Computed values

Calculations on ZnSrAsF (P4/nmm) with Boltzmann equation in the hybrid HSE06 yield a relative coherence contribution to the lattice thermal conductivity at 300 K (HSE06) of 3.65 %, a lattice thermal conductivity anisotropy ratio κ_max/κ_min at 300 K (BTE, HSE06) of 1.68, a HSE06-BTE phonon thermal conductivity at 300 K, minimised over all directions of 2.67 W/m-K, a mode-averaged phonon linewidth normalized by frequency at 300 K with the HSE06 hybrid functional of 2.4 % and a direction-averaged lattice thermal conductivity κ_lat at 300 K from the HSE06 phonon BTE of 3.87 W/m-K.

With hybrid DFT (HSE06), we obtain for CdAl2Se4 (Fd-3m) a computed minimum direct band gap of 2.46 eV and a computed band gap in the presence of spin-orbit coupling of 2.32 eV. Experiment gives CdAl2Se4 (I-4) a band gap of 3.07 eV (single crystal, 85 K, transmittance and reflectance) and a band gap of 3.08 eV (13 K, optical energy gap).

Calculations on n = 3 Ruddlesden-Popper Ti₃Ca₄O₁₀ with hybrid DFT (HSE06) yield an E_form of -3.24 eV per atom. Experimentally, Ti3Ca4O10 (Pbca) has a formation enthalpy of -5664.7 kJ/mol, or -3.4536 eV/atom (298 K).

Calculations on Cu₄CaAs₂ (R3̄m) with r2SCAN+rVV10 yield a total magnetic moment per atom of 0.00 μB per atom.

Calculations on RbB6 (Pm-3m) with DFT (r2SCAN) yield a V/N of 11.1 Å3/atom.

With r2SCAN+rVV10, we obtain for Cu₂SiTe₂Se (Cmc2₁) a modulus of rigidity (G) of 29 GPa and a modulus of elasticity of 75 GPa.

With r2SCAN+rVV10, we obtain for the (100) surface of ScNi4In (F-43m) (no spin) a specific surface energy of 2.19 J/m².

With hybrid DFT (HSE06), we obtain for BaZrO3 (I4/mcm) a computed minimum direct band gap of 4.70 eV. Measurements on BaZrO3 (cubic perovskite, Pm-3m) find a smallest direct gap of 5.3 eV (Γ-Γ).

With the Bethe-Salpeter equation for an X-ray absorption spectrum (on r2SCAN's bands), we obtain for AgLa₂CsS₄ (Cmcm) (element: S, site: S1) (remark: at one of S's 3 sites) a S K-edge XANES first-peak cross section (BSE) of 0.24 Mb.

With r2SCAN+DMFT at 600 K with a fixed double counting, we obtain for Fe₂B₇ (Pbam) (remark: with mostly assumed scattering) a paramagnetic-state power factor at 600 K from dynamical mean-field theory of 0.0 μW/(cm K²) and a paramagnetic DMFT electronic thermal conductivity at 600 K of 7.6 W/m-K.

With DFT (r2SCAN), we obtain for Ni₁₃Ti₃ (P6̄m2) a calculated density of 8.42 g/cm3, a signed distance to the hull of all other phases (positive above) of 42 meV per atom, a cohesive energy of 4.95 eV per atom and a density of states at the Fermi energy of 0.85 per eV per atom.

With r2SCAN+rVV10, we obtain for the (102) AgBa surface (Pnma) a specific surface energy of 0.55 J/m².